PET-OMAD-S (machine-learned potential) predicts that CuCd4As3 (space group P-6m2) has a volume of 22 Å³/atom.
rev-vdW-DF2 predicts that SnZnO2 (space group P4/nmm, #129) has a formation energy of -1.3 eV/atom.
PET-OMAD-S (machine-learned potential) predicts that ordered Sn0.75Si0.25 (space group P-4m2, #115) (-0.8% uniaxial strain along [110]) has a volume of 31 Å³/atom.
Experimentally, WO3 (phase not stated) has a Debye temperature of 380 K (1 to 55 K, calorimetric, heat capacity). GGA-PBEsol predicts that WO3 (space group P4/nmm) has a transverse speed of sound in a polycrystal of 3.750 km/s and an elastic Debye temperature of 516.5 K.
GGA-PBE predicts that B2NAs (space group P-6m2) has a calculated smallest direct gap of 0.502 eV.
r²SCAN gives YCd4SbO4 (space group P4/mmm, #123) (on the lattice of YCd4AsO4) a bulk modulus of 116 GPa.
GGA-PBE gives HfSnO4 (space group P21/c, #14) a density of 7.868 g/cm³, a mean distance to the nearest neighbour of 2.088 Å, a lattice constant a of 5.840 Å, a lattice constant b of 4.843 Å, a lattice constant c of 5.825 Å and a β of the conventional cell of 112.3 °.
GGA-PBEsol predicts that FeB2 (space group Pnma, #62) (+2% biaxial strain in the (010) plane) (remark: without LO-TO splitting) has a highest zone-center phonon of 943 cm-1.
PBEsol0 gives Pb3S2Se (space group P-3m1) (-0.75% uniaxial strain along [0001]) a calculated band gap of 1.2 eV.
DFT-LDA predicts that CdMgSeTe (space group P4/mmm) (on the lattice of HgMgSeTe) has a density of states within about 0.2 eV of the Fermi level of 0.158 states/eV per atom and a mean Fermi velocity of 6.002 10⁵ m/s.
MACE-MPA-0 (machine-learned potential) predicts that C14 Laves phase TiFe2 (space group P63/mmc, #194) (-1% biaxial strain in the (11-20) plane) has an energy relative to the unstrained cell of 2.101 meV/atom and a mean in-plane stress, positive in tension of -2.626 GPa.
PET-OMat-S (machine-learned potential) gives CoNi3Ge2Si2 (space group Pm, #6) a lowest optical phonon at the zone centre (negative if imaginary) of 124.3 cm⁻¹.
GGA-PBE predicts that MgZnSn2O6 (space group R3, #146) (+3% biaxial strain in the (11-20) plane, other dimensions held) has an energy relative to the unstrained cell of 17.97 meV/atom and a mean in-plane stress, positive in tension of 7.752 GPa.
Experiment gives unstrained CoSb2 (arsenopyrite, P21/c) a density of 8.37 g/cm³ (298 K). GGA-PBEsol gives marcasite-type CoSb2 (-3% biaxial strain in the (010) plane) a lattice constant a of 5.380 Å, a lattice constant b of 6.415 Å, a lattice constant c of 3.246 Å, a density of 8.967 g/cm³, a mean distance to the nearest neighbour of 2.482 Å and a shortest distance from Co to its first shell of neighbours of 2.482 Å.
PET-MAD-S 1.6 (machine-learned potential) predicts that ordered TiSi0.75Ge0.25 (space group P2/m, #10) has a formation energy of -0.5 eV/atom.
PBE+U predicts that SrCrMnO4 (space group Pmmn, #59) has a formation energy of -2.5 eV/atom.
r²SCAN predicts that hexagonal La2O3 (-1.6% biaxial strain in the (0001) plane) has a strain normal to the (0001) plane of 2.014 %.
GGA-PBE gives perovskite BaZrS3 (space group Pnma, #62) (-4.5% biaxial strain in the (010) plane) an energy relative to the unstrained cell of 38.00 meV/atom and a mean in-plane stress, positive in tension of -4.580 GPa.
PET-OMat-S (machine-learned potential) predicts that Zn4VN4 (space group P-43m) (at 5 GPa) has a volume of 12 Å³/atom.
r2SCAN+D3(BJ) predicts that SbB5N6 (space group P-6m2, #187) has a density of states within about 0.4 eV of the Fermi level of 0.149 states/eV per atom.
PET-MAD-S 1.6+D3(BJ) (machine-learned potential) predicts that ordered Rb0.6Na0.4Br (space group I4/mmm, #139) (+4.5% biaxial strain in the (001) plane) has a volume of 38 Å³/atom.
GGA-PBEsol gives SnWO5 (space group Pm) (+1% biaxial strain in the (001) plane) a lattice constant a of 3.834 Å, a lattice constant b of 3.815 Å, a lattice constant c of 6.752 Å, a density of 6.529 g/cm³, a mean distance to the nearest neighbour of 1.899 Å and a shortest distance from O to its first shell of neighbours of 1.798 Å.
EAM (force field) gives Ti2CoCu (space group P4/mmm, #123) (+1% biaxial strain in the (100) plane) an energy relative to the unstrained cell of 0.382 meV/atom and a mean in-plane stress, positive in tension of 0.466 GPa.
When unstrained SiO2 (P41212) is measured, the volume is 14.40 Å³/atom (338 K, diffraction). revPBE+D3(BJ) gives alpha-cristobalite SiO2 (space group P41212) (+1.2% biaxial strain in the (001) plane) a volume of 13 Å³/atom.